Calculated properties

When fluorite CdF₂ (Fm3̄m) is calculated with PET-OMat-S (machine-learned potential), the volume is 13.8 Å³/atom. Experimentally, CdF2 (Fm-3m) has a volume of 13.03 Å³/atom (diffraction).
When PdPtSe2 (C2/m) is calculated with PBE+D3(BJ), the volume is 19.1 Å³/atom.
When trigonal HfZrSiN₃ (P3m1) is calculated with DFT-LDA, the volume is 10.0 Å³/atom.
When AlB2-type TiB2 (P6/mmm) is calculated with SevenNet-0 (machine-learned potential), the volume is 8.6 Å³/atom. Measurements on TiB2 (P6/mmm) find a volume of 8.55 Å³/atom (diffraction).
We ran DFT (PBE) on rhombohedral TaNbC₂ (R3̄m) and found that its volume is 11.2 Å³/atom.
When Ba2SnTiO6 (P4/mmm) (-3% biaxial strain in the (110) plane) is calculated with rigid-ion Morse (force field), the volume is 13.0 Å³/atom.
We ran DFT (PBEsol) on orthorhombic K₂CoSe₂ (Ibam) (AFM, alternating (010) planes) and found that its volume is 27.3 Å³/atom.
We ran PET-MAD-S 1.6+D3(BJ) (machine-learned potential) on Mo2S2SeTe (P3m1) (-1% uniaxial strain along [11-20]) and found that its volume is 20.0 Å³/atom.
We ran DFT (PBE) on cubic SrCaZrFeO₆ (F4̄3m) and found that its volume is 12.3 Å³/atom.
We ran DFT (PBE) on hexagonal CdTe and found that its volume is 36.8 Å³/atom. Measurements on CdTe (F-43m) find a volume of 34.01 Å³/atom (diffraction).
When trigonal NbMoS₃Se (P3m1) is calculated with GFN1-xTB (tight binding) (remark: doubtful: it relaxed to a cell whose proportions differ from the given one's by over 8%), the volume is 17.4 Å³/atom.
We ran SCAN on orthorhombic Ge₃Si₅ (Cmm2) and found that its volume is 21.0 Å³/atom.
We ran MACE-MPA-0 (machine-learned potential) on klockmannite CuSe (P63/mmc) (started as P63/mmc) and found that its volume is 20.6 Å³/atom. In the lab, it shows a volume of 19.31 Å³/atom (diffraction).
We ran DFT (PBE) on monoclinic RhCu₂Al₆ (C2/m) (at 10 GPa) and found that its volume is 15.3 Å³/atom.
When tetragonal HfTaC₂ (P4/mmm) is calculated with TPSS, the volume is 11.8 Å³/atom.
We ran DFT (PBE) on hexagonal Mn₃Fe₃GaBi (P6̄m2) and found that its volume is 13.5 Å³/atom.
When RhCuSbAs (P3m1) is calculated with DFT (PBEsol), the volume is 17.5 Å³/atom.
We ran PET-MAD-S 1.6 (machine-learned potential) on HfPt3Si4 (Pm) (+2.4% uniaxial strain along [100]) and found that its volume is 16.1 Å³/atom.
We ran MACE-MPA-0 (machine-learned potential) on hexagonal TiCrAlC (P6₃mc) and found that its volume is 12.4 Å³/atom.
We ran DFT (PBE) on GdAlO3 (R-3c) (+3% uniaxial strain along [1-100]) (remark: doubtful: the cells may differ in a second way, such as a distortion that only some of them made, so their differences needn't come from the stated change) and found that its volume is 10.7 Å³/atom. In the lab, unstrained GdAlO3 (Pnma) shows a volume of 10.38 Å³/atom (295 K, diffraction).
We ran DFT (PBE) on cubic Sc₃PbC (Pm3̄m) ((001) in-plane biaxial strain of -0.75%) and found that its volume is 18.7 Å³/atom.
When trigonal GeMo₃C₃Sn (P3m1) is calculated with DFT (PBE), the volume is 15.8 Å³/atom.
We ran SevenNet-l3i5 (machine-learned potential) on trigonal InGaPAs (P3m1) ((0001) in-plane biaxial strain of +1%) and found that its volume is 25.5 Å³/atom.
We ran SevenNet-0 (machine-learned potential) on rhombohedral Ga₆AlP₂As₅ (R3m) and found that its volume is 22.9 Å³/atom.
When MnFePdNi (P4mm) is calculated with DFT-LDA (remark: doubtful: it relaxed to a cell whose proportions differ from the given one's by over 8%), the volume is 11.5 Å³/atom.
When T1-phase NaNbO₃ is calculated with DFT (PBE), the volume is 12.2 Å³/atom. Measurements on NaNbO3 (Pbcm) find a volume of 11.88 Å³/atom (diffraction).
When hexagonal BN (P6̄m2) (at 1 GPa) is calculated with GFN1-xTB (tight binding), the volume is 8.7 Å³/atom. In the lab, BN (F-43m) at ambient pressure shows a volume of 5.91 Å³/atom (diffraction).
We ran r2SCAN meta-GGA on tetragonal NaBiS₂ (I4₁/amd) ((001) in-plane biaxial strain of +3%) and found that its volume is 24.4 Å³/atom.
We ran MACE-MPA-0+D3(BJ) (machine-learned potential) on Hf2ZrSi3N8 (P1) and found that its volume is 11.4 Å³/atom.
When rock-salt CsCl is calculated with PET-MAD-S 1.6 (machine-learned potential), the volume is 42.6 Å³/atom. When it is measured, the volume is 43.24 Å³/atom (diffraction).
When LuPtBi (P-43m) is calculated with DFT (PBEsol), the volume is 24.9 Å³/atom.
We ran DFT (PBE) on BaPb3Al2Bi2O12 (I4mm) and found that its volume is 14.2 Å³/atom.